Simulation summary

WC run on PdPt3Zn4 [P4/mmm] finished: electronic DOS in a window of about ±0.2 eV centered on the Fermi energy = 0.199 states/eV per atom
HSE06 hybrid DFT run on TiRhPt [P63/mmc] finished: electronic DOS in a window of about ±0.2 eV centered on the Fermi energy = 0.485 states/eV per atom
SevenNet-l3i5 (machine-learned potential) run on Sn2Cd2Se3Te [Pm], on the lattice of Zn2Cd2Se3Te (remark: without LO-TO splitting) finished: highest Γ-point phonon frequency = 156 1/cm
HSE06 hybrid DFT run on Rb2Pd3Se4 [Fmmm] finished: ΔE_f = -0.90 eV/atom
r2SCAN meta-GGA run on BaS2 [Immm], +3.6% biaxial strain in the (010) plane finished: lowest zone-centre optic mode frequency (negative when imaginary) = 98.89 1/cm
TM run on HfSi [Fm-3m] finished: electronic DOS in a window of about ±0.2 eV centered on the Fermi energy = 0.275 states/eV per atom, average Fermi velocity = 4.441 10⁵ m/s
HSE06 hybrid DFT run on TiNbAl [Imm2] finished: electronic DOS in a window of about ±0.2 eV centered on the Fermi energy = 0.693 states/eV per atom, average Fermi velocity = 3.763 10⁵ m/s
DFT (PBEsol) run on CuInBi [P63mc] finished: ΔE_f = 0.11 eV/atom
r²SCAN+SOC run on MgTiCuPt [F-43m] finished: ΔE_f = -0.56 eV/atom
PET-OMat-S (machine-learned potential) run on Mg2Cd2ZnTe5 [R3m] finished: C44 = 11.14 GPa, Poisson's ratio (Voigt–Reuss–Hill average) = 0.336, polycrystalline longitudinal sound velocity = 3.335 km s⁻¹, polycrystalline transverse sound velocity = 1.658 km s⁻¹, elastic-constant Debye temperature T_D = 170.6 K
rVV10 run on TaMoS3Te [P3m1] finished: spin polarization near the Fermi level = -15.08 %, isotropic shear modulus μ (Hill approximation) = 20.29 GPa, Hill-averaged Young's modulus = 52.68 GPa, C12 = 44.50 GPa, C13 = 13.75 GPa, C33 = 58.89 GPa
AM05 run on MgNiSi [P4/nmm] finished: electronic DOS in a window of about ±0.2 eV centered on the Fermi energy = 0.510 states/eV per atom
r2SCAN meta-GGA run on Ga2AlNSb2 [I-4m2] finished: electronic DOS in a window of about ±0.2 eV centered on the Fermi energy = 0.352 states/eV per atom
r2SCAN meta-GGA run on cubic Fe3O4, pressurized to 10 GPa finished: lattice parameter a = 8.323 angstrom, crystal density = 5.334 g/cm3, mean distance to the closest neighbouring atom = 1.931 angstrom, shortest O–neighbor distance in the first coordination shell = 1.891 angstrom, d_max from O to its first coordination shell = 2.031 angstrom, ΔV/V = -4.455 %; vs lab value: Fe3O4 (Fd-3m) at ambient pressure: a = 8.39 Å; Fe3O4 (magnetite, inverse spinel, Fd-3m) at ambient pressure: density = 5.18 g/cm³
MACE-MPA-0+D3(BJ) (machine-learned potential) run on SeO2 [P42/mbc], -3% biaxial strain in the (001) plane (remark: without LO-TO splitting) finished: highest Γ-point phonon frequency = 860 1/cm
DFT-LDA run on Zn3Si2GeP6 [C2] finished: ΔE_f = -0.26 eV/atom
PET-OMat-S (machine-learned potential) run on ordered Cd0.25Zn0.75Se [Pm] finished: average volume per atom = 25.1 Å3/atom
MACE-MPA-0 (machine-learned potential) run on Ti2ZnSn [I4/mmm] finished: ΔE_f = -0.30 eV/atom
HSE06 hybrid DFT run on hexagonal MnPtGa finished: lowest zone-centre optic mode frequency (negative when imaginary) = 66.15 1/cm
DFT (PBEsol) run on CaPd3B [P4mm], under +4.5% shear between [001] and [110] finished: lowest zone-centre optic mode frequency (negative when imaginary) = 114.1 1/cm
r²SCAN+D3(BJ) run on ordered GaSe0.5S0.5 [R3m] finished: lattice parameter a = 3.666 angstrom, c-axis lattice parameter = 23.61 angstrom, crystal density = 4.542 g/cm3, mean distance to the closest neighbouring atom = 2.392 angstrom, shortest Se–neighbor distance in the first coordination shell = 2.430 angstrom, d_max from Se to its first coordination shell = 2.430 angstrom
r²SCAN+rVV10 run on Hf2PdN [R3m] finished: calculated band gap = 0.00 eV
HSE12 run on Ca2SbH [P4/nmm] finished: calculated band gap = 1.18 eV
r²SCAN+D4 run on ordered InP0.8Sb0.2 [Imm2] finished: electron effective mass m* = 0.05 m_0
PET-MAD-S 1.6 (machine-learned potential) run on LuWN3 [Pm] (remark: without LO-TO splitting) finished: highest Γ-point phonon frequency = 883 1/cm
r²SCAN+rVV10 run on SrPt2Al9 [P6/mmm] finished: electronic DOS in a window of about ±0.4 eV centered on the Fermi energy = 0.343 states/eV per atom
DFT (PBEsol) run on CaZn3Au4 [P4/mmm] finished: ΔE_f = -0.33 eV/atom
r²SCAN+D3(BJ) run on TiSnPtS6 [R3], (0001) in-plane biaxial strain of +2.4% (remark: doubtful: the cells may differ in a second way, such as a distortion that only some of them made, so their differences needn't come from the stated change) finished: energy relative to the unstrained structure = 11.08 meV/atom
r²SCAN+rVV10 run on SrPdH4 [Immm], +3% shear strain between [001] and [100] finished: calculated minimum direct band gap = 2.410 eV
HSE06 hybrid DFT run on Cu2ZnBr4 [P-42m], at 3 GPa (remark: without LO-TO splitting) finished: highest Γ-point phonon frequency = 222 1/cm
r2SCAN meta-GGA run on Hf3Sb [Pm-3m] finished: ΔE_f = -0.30 eV/atom
DFT (PBEsol) run on Ir2Au [I4/mmm] finished: bulk modulus K = 274 GPa